Calculated properties

At the DFT-PBE level, AlB2-type NbB2 [P6/mmm] (at 10 GPa) shows a V/N of 9.0 A^3/atom. According to PW91, InGaO3 [R3c] (+3% biaxial strain in the (11-20) plane) (remark: doubtful) has a hole eff. mass (directional harmonic avg.) of 1.507 mₑ. According to SCAN, Pb$_{3}$Ti$_{2}$SnO$_{9}$ [Cm, no. 8] has a hole eff. mass (directional harmonic avg.) of 0.661 mₑ. At the DFT-PBEsol level, NaMnAs [P4/nmm] (-2.4% biaxial strain in the (110) plane) shows an a of 4.006 Å, a length of lattice vector c of 6.857 Å, a D$_{calc}$ of 4.617 g/cc, an average nearest-neighbour interatomic distance of 2.628 Å, a d$_{min}$(Na–first shell) of 2.955 Å and a d$_{max}$ from Na to its first coordination shell of 3.499 Å. As measured, unstrained NaMnAs (Cu2Sb type, P4/nmm) has a density of 4.09 g/cm³ (measured density). As measured, unstrained NaMnAs (P4/nmm) has a = 4.206, c = 7.077 Å (diffraction). At the PBE+D3(BJ) level, ordered WS$_{0.25}$Se$_{1.75}$ [Pm, no. 6] ((001)-plane biaxial strain: +1%) shows a hole eff. mass (directional harmonic avg.) of 0.768 mₑ, a strain energy of 2.776 meV per atom and a mean in-plane normal stress in the tension-positive convention of 2.316 GPa. At the GFN1-xTB (tight binding) level, ordered Si$_{0.5}$Ge$_{0.5}$ [P3m1, no. 156] ((0001)-plane biaxial strain: -0.75%) (remark: without LO-TO splitting) shows a top zone-centre optical mode of 388 1/cm. Experiment gives Si0.5Ge0.5 (diamond-type random alloy, Fd-3m) a highest zone-centre phonon of 490 cm⁻¹ (film, 300 K, Raman scattering). At the DFT-PBE level, ordered Ge$_{0.375}$Si$_{0.625}$ [Cmm2, no. 35] shows a minimum optical phonon frequency ω$_{min}$ at the Γ point (imaginary modes negative) of 90.32 1/cm. According to SevenNet-l3i5 (machine-learned potential), Mg$_{4}$CuGaO$_{6}$ [P2/m, no. 10] has a V/N of 9.9 A^3/atom.